Compound; Space group; experiment; Method; Result
Tl3VS4; I-43m; a = 7.497 Å (cubic); BLYP; a-axis length 7.940 Å
FeSi-type OsSi; P213; a = 4.729 Å; HSE06+D3; a-axis length 4.683 Å
inverse spinel In2MgS4; Imma; -; PBE0; "a-axis length 7.648 Å; lattice parameter b 7.560 Å; unit-cell edge length c 10.703 Å"
A15 Nb3Ge; Pm-3n; a = 5.174 Å (A15, neutron-irradiated to 3.4e19 n/cm2, order parameter 0.46); r2SCAN+rVV10; a-axis length 5.133 Å